Simulation summary

DFT (LDA) gives C40 chromium disilicide in No. 180 (remark: without LO-TO splitting) an ω_max(Γ) of 489 cm^-1. In the lab, it shows a highest zone-centre phonon of 456 cm⁻¹ (the highest Raman-active mode, at 295 K, by Raman spectroscopy, on a single crystal).
hybrid DFT (HSE06) gives tetragonal yttrium scandium indium nitride YSc2InN4 in No. 123 a computed smallest direct gap of 1.419 eV.
DFT (LDA) predicts that rhombohedral In4GaAsSb4 in No. 160 (remark: doubtful: it includes the strain energy of another functional's geometry) has a ΔE_f of -0.11 eV/atom.
MACE-MPA-0 (machine-learned potential) gives tetragonal Hf-Rh-Pt compound HfRh2Pt in No. 123 a bulk elastic modulus of 223 GPa.
DFT (r2SCAN) gives Na3TaSeS3 in Cm a mean electronic dielectric constant ε_∞ of 3.360 and an orientationally averaged refractive index in the long-wavelength limit of 1.833.
PBEsol+SOC gives FeTaO4 in I-4m2 a maximum site-projected spin moment of 3.719 μ_B and a largest absolute orbital contribution to an atom's magnetic moment of 0.026 μ_B. In the lab, FeTaO4 (P42/mnm) shows an ordered moment of 2.96 μB (for Fe, 77 K).
DFT (r2SCAN) gives tetragonal zinc lanthanum silicide Zn2LaSi2 in No. 123 (on the lattice of Mg2LaSi2) a mean density of states in a window of roughly ±0.2 eV centred on E_F of 0.285 states/eV per atom, an intraband plasma frequency ω_p (isotropic average) of 4.524 eV, a ħω_p,ab of 4.690 eV, a c-axis Drude plasma frequency of 4.173 eV, a direction-averaged ρλ of 19.40 10⁻¹⁶ Ω m² and a basal-plane ρλ of 17.97 10⁻¹⁶ Ω m².
PET-OMat-S (machine-learned potential) predicts that Hg2Mg3S5 in R3m has a bulk elastic modulus of 53 GPa.
vdW-DF3-opt1 gives Ti2NbGe3 in P-6m2 a computed band-gap energy of 0.00 eV.
r2SCAN+rVV10 predicts that orthorhombic Hf-Nb-Ni compound Hf3NbNi2 in No. 42 has an average volume per atom of 16.9 A^3/atom.
DFT-PBEsol gives triclinic BiSb5WO12 in No. 1 a mean electronic dielectric constant ε_∞ of 6.167 and an orientationally averaged refractive index in the long-wavelength limit of 2.483.
DFT (r2SCAN) gives Ta2V5 in I4/mmm a ΔE_f of 0.04 eV/atom.
DFT-PBEsol predicts that Ti4CuAl5 in P-6m2 has an elastic stiffness constant C33 of 241.1 GPa, an elastic stiffness constant C44 of 81.05 GPa, a ν_VRH of 0.303, a v_L (polycrystal) of 6.627 km s⁻¹, an aggregate shear-wave velocity V_S of 3.521 km s⁻¹ and a θ_D from elastic constants of 468.7 K.
hybrid DFT (HSE06) gives orthorhombic CdHg3SeTe3 in No. 38 a computed band-gap energy of 0.19 eV.
DFT (LDA) gives orthorhombic CdBe2S2Se in No. 44 (+1.6% uniaxial strain along [100]) a computed smallest direct gap of 1.773 eV.
MS-PBEl predicts that rhombohedral Sr-Mg-Au-Ag compound SrMgAuAg in No. 160 has a mean density of states in a window of roughly ±0.2 eV centred on E_F of 0.454 states/eV per atom and a mean magnitude of the group velocity on the Fermi surface of 7.426 10⁵ m/s.